First-principles data

Experiment gives BaTiO3 (P4mm) a volume of 12.86 Å³/atom (diffraction). According to rigid-ion Morse (force field), tetragonal BaTiO3 (P4mm) (remark: doubtful) has a volume of 13 Å³/atom.